{"compound": "chalcopyrite ZnGeAs2", "system": "+1.5% strain applied along the [001] axis", "method": "PBE+D3(BJ)", "energy difference ΔE with respect to the unstrained lattice [meV atom⁻¹]": 1.059, "uniaxial normal stress (compression negative) [GPa]": 1.064}
{"compound": "Rb5PI2", "space_group": "P4/mmm, no. 123", "method": "GGA-PBEsol", "atomic volume [Å^3/atom]": 60.7}
{"compound": "Sn4Ni3Au", "space_group": "P2/m, no. 10", "method": "RPBE", "calculated bandgap energy [eV]": 0.00}
{"compound": "Zn7S6Se", "space_group": "Imm2, no. 44", "method": "DFT-LDA", "formation energy from the elements [eV per atom]": -0.90}
{"compound": "wurtzite GaAs", "space_group": "P63mc", "system": "-3% biaxial strain in the (0001) plane", "method": "PBEsol+D3", "remark": "without LO-TO splitting", "highest optical phonon frequency at Γ [cm-1]": 290, "measured": "GaAs (P63mc): highest zone-centre phonon = 267 cm⁻¹ (nanostructure, Raman scattering at room temperature)"}
{"compound": "In3SbS2Se4", "space_group": "Cm, no. 8", "system": "+1.5% strain applied along the [100] axis", "method": "HSE", "calculated min. direct gap [eV]": 1.174}
{"compound": "YSc2InN4", "space_group": "P2/m", "method": "GGA-PBE", "lowest optical-branch frequency at the BZ center (negative for an imaginary mode) [cm-1]": 108.6}
{"compound": "monoclinic Li2ZrO3", "space_group": "C2/c", "method": "RPBE", "calculated min. direct gap [eV]": 4.000, "measured": "smallest direct gap = 5.5 eV (powder, UV-vis diffuse reflectance)"}
{"compound": "Ta2SSe3", "space_group": "R3m, no. 160", "method": "PBE+D3(BJ)", "remark": "doubtful", "electronic density of states near the Fermi level (within about 0.4 eV) [states/eV per atom]": 0.619}
{"compound": "KLuS2", "space_group": "R-3m", "method": "r²SCAN", "cell length a [Å]": 3.952, "length of lattice vector c [Å]": 21.91, "D_calc [g/cm^3]": 4.678, "mean nearest-neighbour distance [Å]": 2.821, "minimum first-shell distance around K [Å]": 3.167, "maximum first-shell K–neighbour separation r_max [Å]": 3.167, "measured": "a = 3.947 Å"}
{"compound": "PtCo3Si8", "space_group": "Cmmm, no. 65", "system": "under 4 GPa", "method": "GFN1-xTB (tight binding)", "atomic volume [Å^3/atom]": 14.2}
{"compound": "AlNiLa2O6", "space_group": "P4/mmm, no. 123", "method": "CHGNet 0.3.0 (machine-learned potential)", "remark": "without LO-TO splitting", "highest optical phonon frequency at Γ [cm-1]": 608}
{"compound": "Cu2CeGe2", "space_group": "I4/mmm, no. 139", "method": "GGA-PBEsol", "cell length a [Å]": 4.103, "length of lattice vector c [Å]": 10.00, "D_calc [g/cm^3]": 8.133, "mean nearest-neighbour distance [Å]": 2.562, "measured": "a = 4.17, c = 10.2 Å (X-ray powder diffraction)"}
{"compound": "TiMoN2", "space_group": "P4/mmm, no. 123", "system": "under 2.5 GPa", "method": "GGA-PBEsol", "cell length a [Å]": 2.993, "length of lattice vector c [Å]": 4.250, "D_calc [g/cm^3]": 7.493, "mean nearest-neighbour distance [Å]": 2.117, "average of the 6 shortest interatomic distances from the Ti site [Å]": 2.119}
{"compound": "AlCu2Ir", "space_group": "R3m, no. 160", "method": "PET-OMat-S (machine-learned potential)", "Hill shear modulus [GPa]": 35.21, "Young's modulus (Voigt–Reuss–Hill average) [GPa]": 99.06, "elastic tensor component C11 [GPa]": 282.0, "elastic tensor component C12 [GPa]": 140.3, "elastic tensor component C13 [GPa]": 113.4, "elastic tensor component C33 [GPa]": 293.5}
{"compound": "GaIn2Cu3Se6", "space_group": "P-4m2, no. 115", "system": "-1% biaxial strain parallel to (001)", "method": "GGA-PBEsol", "energy difference ΔE with respect to the unstrained lattice [meV atom⁻¹]": 1.098, "average in-plane stress (tensile positive) [GPa]": -0.717}
{"compound": "LiNaI6O16", "space_group": "P-4, no. 81", "system": "+0.8% biaxial strain parallel to (100)", "method": "r2SCAN+D3(BJ)-ATM", "remark": "doubtful", "me* [m₀]": 1.22}
{"compound": "ZrHfBa2O6", "space_group": "Fm-3m, no. 225", "system": "under 6 GPa", "method": "rev-vdW-DF2", "remark": "doubtful", "hole effective mass (harmonic mean over directions) [m₀]": 1.136}
{"compound": "Hg2SSe", "space_group": "Amm2, no. 38", "method": "DFT-LDA", "remark": "doubtful: it includes the strain energy of another functional's geometry", "formation energy from the elements [eV per atom]": 0.00}
{"compound": "MnTe", "space_group": "P63/mmc, no. 194", "system": "(0001)-plane biaxial strain: +2.4%, cell clamped out of plane", "method": "PET-OMat-S (machine-learned potential)", "remark": "doubtful: it relaxed to a cell whose proportions differ from the given one's by over 8%", "energy difference ΔE with respect to the unstrained lattice [meV atom⁻¹]": 9.893, "average in-plane stress (tensile positive) [GPa]": 2.526}
{"compound": "Sn3HfS6Se2", "space_group": "Cm, no. 8", "method": "GGA-PBEsol", "D_calc [g/cm^3]": 5.150, "mean nearest-neighbour distance [Å]": 2.570, "cell length a [Å]": 12.70, "b lattice parameter [Å]": 7.481, "length of lattice vector c [Å]": 7.313, "conventional unit cell angle β [deg]": 124.7}
{"compound": "PbAs2O2Te2", "space_group": "R-3m", "method": "DFT-LDA", "me* [m₀]": 0.07}
{"compound": "Al4Se3S", "space_group": "P3m1, no. 156", "method": "PET-OMat-S+D3(BJ) (machine-learned potential)", "lowest optical-branch frequency at the BZ center (negative for an imaginary mode) [cm-1]": 11.68}
{"compound": "Ti3Zr2N5", "space_group": "C2/m, no. 12", "method": "SevenNet-l3i5 (machine-learned potential)", "atomic volume [Å^3/atom]": 10.7}
{"compound": "CoPtGe2", "space_group": "Pmc21, no. 26", "method": "SevenNet-l3i5 (machine-learned potential)", "remark": "without LO-TO splitting", "highest optical phonon frequency at Γ [cm-1]": 253}
{"compound": "Zr2ScKO6", "space_group": "I-42m, no. 121", "method": "MACE-MPA-0 (machine-learned potential)", "remark": "without LO-TO splitting", "highest optical phonon frequency at Γ [cm-1]": 759}
{"compound": "Sr2TlAsI2", "space_group": "P-6m2", "system": "+0.75% biaxial strain in the (0001) plane", "method": "GGA-PBE", "remark": "without LO-TO splitting", "highest optical phonon frequency at Γ [cm-1]": 161}
{"compound": "GdZnTl", "space_group": "P63/mmc", "method": "r2SCAN+D3(BJ)-ATM", "atomic volume [Å^3/atom]": 22.9}
{"compound": "In3AsSb2", "space_group": "Imm2", "method": "PET-MAD-S 1.6 (machine-learned potential)", "Hill shear modulus [GPa]": 21.43, "Young's modulus (Voigt–Reuss–Hill average) [GPa]": 55.76, "ν (Hill average)": 0.301, "HV (empirical estimate) [GPa]": 3.236, "aggregate compressional wave velocity VP [km/s]": 3.658, "aggregate shear-wave velocity VS [km/s]": 1.952}
{"compound": "Ga3Fe", "space_group": "P42/mnm, no. 136", "system": "+3% biaxial strain parallel to (001)", "method": "GGA-PBE", "hole effective mass (harmonic mean over directions) [m₀]": 0.620, "energy difference ΔE with respect to the unstrained lattice [meV atom⁻¹]": 14.40, "average in-plane stress (tensile positive) [GPa]": 4.761}
{"compound": "Al3GaSc4N8", "space_group": "Pm, no. 6", "method": "GGA-PBEsol", "minimum first-shell distance around Al [Å]": 1.985, "maximum first-shell Al–neighbour separation r_max [Å]": 2.185}
{"compound": "Si4GeSn3", "space_group": "P2, no. 3", "system": "+2% strain applied along the [010] axis", "method": "GFN1-xTB (tight binding)", "energy difference ΔE with respect to the unstrained lattice [meV atom⁻¹]": 1.744, "uniaxial normal stress (compression negative) [GPa]": 1.022}